Simulation summary

Q: What does PBE+U give for hexagonal Mn3Ba4F14 [P-62m]?
A: The net spin moment is 0.24 μ_B/atom.

Task: estimate the DFT-r2SCAN result for monoclinic Sn2VSr3O9 [C2/c].
Answer: net spin moment 0.07 μ_B/atom

Task: estimate the WC result for orthorhombic PtCoFe2 [Cmcm].
Answer: net spin moment 1.84 μ_B/atom

Q: What does rSCAN give for Fe2SeTe [P3m1]?
A: The net spin moment is 0.00 μ_B/atom.

Task: estimate the DFT (LDA) result for monoclinic CoPt2MnB2 [Cm].
Answer: net spin moment 0.59 μ_B/atom

Q: What does PW91 give for cubic FeNi [Pm-3m]?
A: The net spin moment is 1.68 μ_B/atom.
In experiments on FeNi (alloy, Fm-3m), the saturation moment per atom is 1.64 μB (magnetic induction).

Task: estimate the AM05 result for MnFe2 [Fmmm] (+4.5% shear strain between [001] and [100]).
Answer: net spin moment 1.74 μ_B/atom

Task: estimate the DFT-PBEsol result for orthorhombic FeMoWB2 [Cmmm].
Answer: net spin moment 0.33 μ_B/atom

Task: estimate the DFT-PBEsol result for cubic Ti2FeEuO6 [Fm-3m] (under 12 GPa pressure).
Answer: net spin moment 1.03 μ_B/atom

Q: What does DFT (LDA) give for orthorhombic Fe2MoB4 [Immm] (ε_[010] = -1.5%, uniaxial)?
A: The net spin moment is 0.19 μ_B/atom.

Q: What does DFT-PBEsol give for tetragonal Co2ZrH4 [I4_1/a] (using the ZrV2H4 cell parameters)?
A: The net spin moment is 0.37 μ_B/atom.

Task: estimate the DFT-PBE result for rhombohedral MnVO3 [R32].
Answer: net spin moment 1.20 μ_B/atom

Task: estimate the DFT-PBEsol result for tetragonal MnMg4O5 [I4/mmm] (+2% (001) biaxial strain).
Answer: net spin moment 0.48 μ_B/atom

Q: What does DFT-PBEsol give for orthorhombic VHfO2S2 [Cmmm] (under 16 GPa pressure)?
A: The net spin moment is 0.15 μ_B/atom.

Task: estimate the DFT-PBE result for rhombohedral PdFe [R-3m].
Answer: net spin moment 1.59 μ_B/atom
As measured, Fe0.5Pd0.5 (alloy, Fm-3m) has a saturation moment per atom of 1.586 μB.

Task: estimate the WC result for cubic RuSrO3.
Answer: net spin moment 0.28 μ_B/atom
As measured, RuSrO3 (Pnma) has a net moment of 0.324 μB/atom (roughly, extrapolated to 0 K, by SQUID magnetometry, on a single crystal).

Q: What does TPSS give for orthorhombic CoIr3 [Cmmm]?
A: The net spin moment is 0.00 μ_B/atom.

Q: What does AM05 give for Ba2Mn2Sb2O [P63/mmc] (+2% biaxial strain in the (0001) plane)?
A: The net spin moment is 1.37 μ_B/atom.

Task: estimate the DFT-r2SCAN result for orthorhombic CuAg2Co [Pmm2] (under 9 GPa pressure).
Answer: net spin moment 0.46 μ_B/atom

Task: estimate the DFT-PBEsol result for rhombohedral BiTiSc2O6 [R3] (+2.4% biaxial strain parallel to (11-20), zero out-of-plane strain).
Answer: net spin moment 0.10 μ_B/atom

Task: estimate the DFT-PBEsol result for Cu2CoSn [Fm-3m].
Answer: net spin moment 0.20 μ_B/atom

Task: estimate the DFT-r2SCAN result for Mn3Ni3Sn2 [Pm].
Answer: net spin moment 0.60 μ_B/atom
Experimentally, Ni1.5Mn1.5Sn (alloy, Fm-3m) has a saturation moment per atom of 1 μB (3 K, SQUID M(H) extrapolated from 7 T to zero field).

Q: What does LDA+U give for tetragonal Cr2MgO4 [I4_1/amd]?
A: The net spin moment is 0.00 μ_B/atom.

Task: estimate the DFT-HSE06 result for Eu2STe [P4/mmm].
Answer: net spin moment 3.50 μ_B/atom